First-principles data

wurtzite MgO, ε_[11̄00] = -2.4%, uniaxial by DFT (PBEsol) => ⟨ε_⊥⟩ 1.012 %
GeBiSbS₄ [No. 160] by rev-vdW-DF2 => enthalpy of formation -0.4 eV/atom
Cu₃TaTe₃Se [No. 160] by PET-OMat-S+D3(BJ) (machine-learned potential) => volume per atom 24 A^3/atom
CuGaCl₄ [No. 65], pressure: 2 GPa by DFT (PBEsol) => volume per atom 19 A^3/atom; vs experimental value: CuGaCl4 (P-42c) at ambient pressure: volume = 24.90 Å³/atom (288 K, diffraction)
Mo₃P [No. 121], -2.4% (001) biaxial strain by DFT (PBEsol) => D(E) averaged from about 0.4 eV below to about 0.4 eV above E_F 0.666 states/eV per atom, strain energy E_s 25.51 meV per atom, mean biaxial stress (tension positive) -12.08 GPa
Mg₂CrMoO₈ [No. 119] by r2SCAN meta-GGA (remark: doubtful) => volume per atom 12 A^3/atom
SnSrHf₂O₆ [No. 38] by DFT (PBE) (remark: doubtful) => hole conductivity effective mass (directional harmonic mean) 1.253 m₀
Cd₆S₂SeTe₃ [No. 8], +1% (001) biaxial strain by DFT-LDA => a-axis length 16.24 Å, cell length b 4.385 Å, c 10.19 Å, density 5.713 g/cm³, avg. NN distance r_NN 2.601 Å, shortest S–X distance (X in the first shell) 2.506 Å